Simulation summary

r2SCAN predicts that Cs2PdSi5S12 (I4/mcm) has a V/N of 32.4 Å^3/atom.
r2SCAN predicts that HgCd3O4 (Pmn21) has a V/N of 16.6 Å^3/atom.
a learned potential, on slabs that it relaxed and DFT didn't predicts that cubic MgCuP (No. 216) has an area-weighted surface energy of the Wulff shape (MLIP-relaxed slabs, no DFT relaxation) of 0.97 J m⁻², a Wulff area fraction of the main facet family from slabs relaxed with a machine-learning potential but not with DFT of 58 %, a flatness of the equilibrium crystal shape from slabs relaxed with a machine-learning potential rather than DFT of 1, a Wulff shape elongation (MLIP-relaxed slabs, no DFT relaxation) of 1 and an equilibrium morphology sphericity (slabs optimised by ML potential, not by DFT) of 0.94.
r2SCAN+rVV10 gives orthorhombic BaTh2N3F (No. 62) a volumetric mass density of 8.77 g cm⁻³, a formation energy with respect to competing phases of 126 meV/atom and a cohesive energy of 6.47 eV atom⁻¹.
r2SCAN predicts that a (0001)-oriented trigonal Ru3Zn surface (No. 164) has a vacuum work function of 4.62 eV.
r2SCAN predicts that cubic YZr3N4 (No. 221) has a formation energy of -1.91 eV atom⁻¹.
r2SCAN predicts that orthorhombic HfTaN3 (No. 62) has a shear modulus μ of 155 GPa and a Young's modulus of elasticity of 395 GPa.
r2SCAN predicts that the (121) surface plane of orthorhombic beryllium aluminate (BeAl2O4) (No. 62) has an ionization potential of 7.18 eV.
r2SCAN predicts that triclinic Sr8Ca7PdO16 (No. 2) has a V/N of 15.5 Å^3/atom.
r2SCAN predicts that SrBS2 (C2/m) has a volumetric mass density of 2.94 g cm⁻³, a formation energy with respect to competing phases of 135 meV/atom and a cohesive energy of 4.84 eV atom⁻¹.
r2SCAN+rVV10 gives orthorhombic BiAsTe3 (No. 43) a B_0 of 21 GPa.
HSE06 predicts that hexagonal zirconium digermanide (ZrGe2) (No. 180) has a volumetric mass density of 7.30 g cm⁻³ and a formation energy with respect to competing phases of 104 meV/atom.
r2SCAN predicts that a (100)-oriented tetragonal BaPb9W10O40 surface (No. 82) has a surface formation energy of 0.52 J m⁻².
r2SCAN+U gives tetragonal LiCuFe4O8 (No. 96) a B_0 of 172 GPa.
r2SCAN gives orthorhombic Cu3MoAsSe3 (No. 28) a total magnetic moment per atom of 0.00 μ_B/atom.
r2SCAN predicts that hexagonal NiCuSi (No. 194) has a formation energy of -0.27 eV atom⁻¹.
r2SCAN gives orthorhombic lithium fluoride (LiF) (No. 62) a volumetric mass density of 2.06 g cm⁻³ and a cohesive energy of 4.33 eV atom⁻¹. As measured, LiF (Fm-3m) has a density of 2.63 g/cm³ (theoretical density) and a cohesive energy of 850 kJ/mol, or 4.4 eV per atom.
r2SCAN gives rhombohedral Hf9N8Te8 (No. 166) a shear modulus μ of 42 GPa and a Young's modulus of elasticity of 110 GPa.
HSE06 predicts that ThHfO4 (P-4m2) has a computed VBM–CBM gap of 4.82 eV.
r2SCAN gives a (112)-oriented tetragonal ZrGaAlGe surface (No. 119) a surface formation energy of 0.86 J m⁻².
G0W0 with spin-orbit coupling predicts that GeO2 (Pbca) has a computed VBM–CBM gap of 4.94 eV. Experimentally, GeO2 (rutile, P42/mnm) has a band gap of 4.6 eV (single crystal, spectroscopic ellipsometry).
r2SCAN predicts that Co3NiSi8 (Pm-3m) has a total magnetic moment per atom of 0.00 μ_B/atom.
r2SCAN, against HSE06's band edges predicts that substitutional beryllium on the aluminum site (Be_Al) in hexagonal InAlS3 (No. 169) has a donor CTL below the CB minimum of 2.47 eV, an acceptor level above the VBM of 0.97 eV, an ionisation energy of the defect's deepest level with respect to the closer band edge of 0.97 eV, an acceptor-related emission peak energy of 2.01 eV and a classical capture barrier height in the configuration coordinate diagram of 1.62 eV.
HSE06 predicts that monoclinic InAlS2 (No. 15) has a total magnetic moment per atom of 0.00 μ_B/atom.
r2SCAN gives a (201)-oriented cubic WSi surface (No. 198) a surface formation energy of 2.57 J m⁻².
r2SCAN predicts that Ti3W10C13 (R-3m) has a shear modulus μ of 271 GPa and a Young's modulus of elasticity of 654 GPa.
r2SCAN gives a (10-10)-oriented hexagonal La2Lu3YMoSb2 surface (No. 187) a surface formation energy of 0.92 J m⁻².
r2SCAN predicts that Co3SeS5 (P21) has a shear modulus μ of 64 GPa and a Young's modulus of elasticity of 160 GPa.
r2SCAN gives a (010)-oriented triclinic Li11CuMo6O24 surface (No. 1) a surface formation energy of 0.51 J m⁻².
r2SCAN+rVV10 gives monoclinic Ba13In14OSe12 (No. 8) a formation energy of -1.54 eV atom⁻¹.
r2SCAN+U+rVV10 predicts that the (100) surface of PdV2O6 (P-1) has a surface formation energy of 0.74 J m⁻².
r2SCAN+rVV10 gives InGaI4 (Pnna) a V/N of 39.9 Å^3/atom.